DFT results

formula & space group & system & method & remark & result & experiment \\
\hline
rhombohedral Al$_{8}$Mn$_{5}$ & - & substitutional Ta impurity at the Mn site (next to 7 Al and 5 Mn), 1 in every 10 substituted & HSE & - & DOS within ~0.4 eV of E$_{F}$ 0.359 states/eV per atom; spin polarization ratio near the Fermi energy -13.52 %; net spin magnetisation per cell 29.37 μB; largest on-site spin moment 3.800 μB & - \\
luzonite AsCu$_{3}$S$_{4}$ & - & substitutional Mo impurity at the As site, 1 in every 4 substituted & LDA & - & DOS within ~0.4 eV of E$_{F}$ 0.254 states/eV per atom & - \\
CaO$_{6}$RuSr$_{2}$ & Fm$\bar{3}$m & - & HSEsol & not the ground state & net magnetic moment μ 0.20 μB per atom & - \\
Cu$_{2}$InSn & Pmmn & - & r²SCAN & - & cell parameter a 4.117 Å; lattice parameter b 5.031 Å; c lattice constant 7.134 Å; crystallographic density D$_{x}$ 8.106 g/cc; mean nearest-neighbour distance 2.592 Å; minimum distance between any two atoms 2.498 Å & - \\
Al$_{3}$Ga$_{4}$Sb$_{7}$ & P1 & neutral Al-on-Ga antisite defect (site 2 of 2), 28 atoms/cell & PBE0 & - & computed largest gap near E$_{F}$ 1.937 eV; computed energy of the lowest unoccupied state relative to the highest occupied state 1.937 eV & - \\
TaTi$_{3}$W$_{4}$ & Cmm2 & (010) surface plane, d$_{slab}$ = 9.0 Å & HISS & - & E$_{vac}$ − E$_{F}$ 4.86 eV & - \\
AgNiO$_{2}$ & - & (100) film, ca. 10 Å thick, in the ordered crystal's own setting, outermost O sites occupied by S & HSE & - & net magnetic moment μ 0.25 μB per atom & - \\
In$_{2}$O$_{6}$SnSr & R3 & substitutional Sb impurity at the Sn site, 1 in every 4 substituted & PBEsol+D3(BJ) & doubtful: it includes the strain energy of another functional's geometry & substitution energy E$_{sub}$ 1.18 eV & - \\
AlH$_{5}$K$_{2}$ & P4/mmm & neutral Cu interstitial, 32-atom cell, chemical potentials of the pure elements & r2SCAN+D3(BJ) & - & defect formation enthalpy ΔH$_{f}$ 2.35 eV & - \\
Ga$_{2}$I$_{6}$Sn & R3 & sheet, 4-layer slab & r2SCAN+D3(BJ) & - & ionization potential 5.83 eV & - \\
Pt8PdAl2 & C2/m & - & EAM (force field) & - & shear modulus (VRH average) 60.86 GPa; Young's modulus E in the Hill approximation 168.9 GPa; Voigt-Reuss-Hill Poisson ratio ν$_{VRH}$ 0.387; longitudinal wave velocity of the polycrystalline aggregate 4.369 km s⁻¹; speed of sound (shear waves, polycrystal) 1.874 km s⁻¹; Θ$_{D}$ (elastic) 255.7 K & - \\
LuPo & Fm-3m & - & GGA-PBEsol & - & mean atomic volume 29.0 Å3/atom & volume = 29.20 Å³/atom (diffraction) \\
Co$_{3}$GaHf$_{3}$ & Cmcm & - & HSE & - & DOS within ~0.4 eV of E$_{F}$ 0.501 states/eV per atom & - \\
CoLaPdSb$_{2}$ & P4/nmm & (110) surface plane, d$_{slab}$ = 9.0 Å & HSE & - & computed bandgap 0.00 eV & - \\
alpha-OsP$_{4}$ & - & (010) surface plane, d$_{slab}$ = 9.3 Å & HISS & - & computed bandgap 1.23 eV & bulk OsP4 (r, CdP4 type, P21/c): band gap = 0.4 eV (powder, 300 to 500 K, thermal gap, twice the resistivity activation energy, resistivity vs temperature) \\
ordered HgS$_{0.75}$Se$_{0.25}$ & Pm & - & PET-MAD-S 1.6 (machine-learned potential) & - & mean atomic volume 27.0 Å3/atom & - \\
H$_{6}$RuSr$_{2}$ & Fm$\bar{3}$m & - & HISS & - & computed bandgap 4.34 eV & - \\
Sn$_{2}$Ta & Fddd & - & r2SCAN+SOC & doubtful: it includes the strain energy of another functional's geometry & heat of formation 0.01 eV/atom & - \\
PtTa$_{5}$ & C2/m & (110) surface plane, d$_{slab}$ = 12.7 Å & BEEF-vdW & - & DOS within ~0.2 eV of E$_{F}$ 0.774 states/eV per atom & - \\
Mg3Y2Cu & R-3m & neutral Mg-on-Cu antisite, 24-atom cell, from the pure elements & r²SCAN & - & defect formation enthalpy ΔH$_{f}$ -0.14 eV & - \\
NbPt$_{2}$ & Immm & (110) surface plane, d$_{slab}$ = 11.4 Å & r2SCAN+SOC & - & DOS within ~0.2 eV of E$_{F}$ 0.654 states/eV per atom & - \\
FeIr$_{2}$Rh & I$\bar{4}$m2 & (100) surface plane, d$_{slab}$ = 3.8 Å & optB88-vdW & doubtful: it includes the strain energy of another functional's geometry & E$_{surf}$ 2.88 J m-2 & - \\
InSSbTe$_{2}$ & Pm & sheet, layer number N = 1 & r2SCAN+D3(BJ) & doubtful & ionization potential 5.63 eV & - \\
Ag$_{3}$LaZn$_{2}$ & P6/mmm & neutral Ag-site vacancy, 36 atoms/cell & r²SCAN & - & DOS within ~0.4 eV of E$_{F}$ 0.544 states/eV per atom & - \\
Mo$_{4}$Ta$_{4}$W$_{3}$ & C2/m & (110) surface plane, d$_{slab}$ = 8.9 Å & LDA & doubtful: it includes the strain energy of another functional's geometry & E$_{surf}$ 3.57 J m-2 & - \\
Cd$_{2}$HgSe$_{6}$Zn$_{3}$ & P3m1 & - & GGA-PBEsol & - & compression modulus 56 GPa & - \\
GeLiPdSc & F$\bar{4}$3m & (110) surface plane, d$_{slab}$ = 6.6 Å & r2SCAN-L & - & E$_{vac}$ − E$_{F}$ 2.89 eV & - \\
Ca5Mg & P-6m2 & Ag substituting for Mg, 1 in 4 & r²SCAN & - & DOS within ~0.4 eV of E$_{F}$ 1.069 states/eV per atom & - \\
SrAg3Ga2 & P6/mmm & neutral Sr vacancy, 36-atom cell, from the pure elements & WC & doubtful: it includes the strain energy of another functional's geometry & defect formation enthalpy ΔH$_{f}$ 2.70 eV & - \\
HfSTe$_{5}$Zr$_{2}$ & Cm & - & r2SCAN+rVV10 & - & DOS within ~0.2 eV of E$_{F}$ 0.177 states/eV per atom & - \\
A15 Cr$_{3}$Si & - & substitutional Sn impurity at the Si site, 1 in every 8 substituted & r²SCAN & - & substitution energy E$_{sub}$ 2.94 eV & - \\
AsB$_{8}$N$_{3}$P$_{4}$ & Pmm2 & substitutional Zn impurity at the B site (site 1 of 6), 12.5% Zn doping & GGA-PBEsol & - & computed energy of the lowest unoccupied state relative to the highest occupied state 0.000 eV & - \\